DFT results

1. CaMnFeO4 (P-6): r²SCAN+U V/N 10.9 Å³ per atom
2. Au3IrSb4P8F48 (P-1): HSE06+D3 V/N 16.2 Å³ per atom
3. Hf3Ti3C2N3 (Cm): PBEsol V/N 11.7 Å³ per atom
4. SmMnO3 (Pnma): r²SCAN+U V/N 11.8 Å³ per atom [lab value: volume 11.73 Å³/atom (diffraction)]
5. RaTiO3 (R3m): r²SCAN+rVV10 V/N 13.7 Å³ per atom
6. La2Ni3 (Cmce): r2SCAN V/N 18.9 Å³ per atom [lab value: volume 19.68 Å³/atom (diffraction)]
7. Ca2BiVO6 (Cmc21): HSEsol V/N 14.3 Å³ per atom
8. GaSiTe (P-3m1): r²SCAN+D4 V/N 26.8 Å³ per atom
9. KBa7Bi4Sc4O24 (P-43m): r2SCAN V/N 14.7 Å³ per atom
10. Sn4SbTe2 (R-3m): r²SCAN+rVV10 V/N 29.8 Å³ per atom
11. BaCuInS3 (Pna21): r²SCAN+rVV10 V/N 24.2 Å³ per atom
12. MgCd3Sb8Si2Br16 (P3m1): r²SCAN+rVV10 V/N 32.9 Å³ per atom
13. Pt16O31 (Pm), no spin: r²SCAN+rVV10 V/N 10.8 Å³ per atom
14. TiNi2Cu (I4/mmm): r2SCAN V/N 11.8 Å³ per atom
15. CoAlO3 (C2/m): r2SCAN V/N 9.3 Å³ per atom
16. V5ReSi2 (P-4b2): r2SCAN V/N 13.3 Å³ per atom
17. FeNiB (C2): r2SCAN V/N 8.9 Å³ per atom
18. In5Ga3N8 (P-4): r2SCAN V/N 13.9 Å³ per atom
19. alpha-SnSe (Pnma), no spin: r²SCAN+rVV10 V/N 27.2 Å³ per atom [lab value: SnSe (Fm-3m): volume 27.27 Å³/atom (diffraction)]
20. Nb2Ag2Hg7Pb5S4 (P3m1): r2SCAN V/N 24.3 Å³ per atom
21. HoY3Ti4O14 (C2/c): r2SCAN V/N 11.7 Å³ per atom
22. Ir32ZnAl31 (R3m): r2SCAN V/N 13.5 Å³ per atom
23. CsRh4GeSiAs (P4/mmm): r2SCAN V/N 20.6 Å³ per atom
24. Hf2TiO3N2 (Cmc21): r2SCAN V/N 13.1 Å³ per atom
25. BiMgZnVO6 (Ama2): HSEsol V/N 12.9 Å³ per atom
26. AgAl4 (R-3m): r2SCAN V/N 16.2 Å³ per atom
27. bismutocolumbite (BiNbO4): r2SCAN V/N 14.0 Å³ per atom [lab value: volume 13.83 Å³/atom (diffraction)]
28. BiGaO3 (R3c): r²SCANh V/N 12.1 Å³ per atom
29. HgZnO2 (R-3m): r²SCAN+rVV10 V/N 13.2 Å³ per atom
30. CaCu3O4 (Pm-3n): HSE06 V/N 10.8 Å³ per atom
31. ScZr3Si4Te4 (P4mm): PBEsol V/N 20.4 Å³ per atom
32. columbite FeNb2O6: r2SCAN V/N 11.4 Å³ per atom [lab value: volume 11.43 Å³/atom (diffraction)]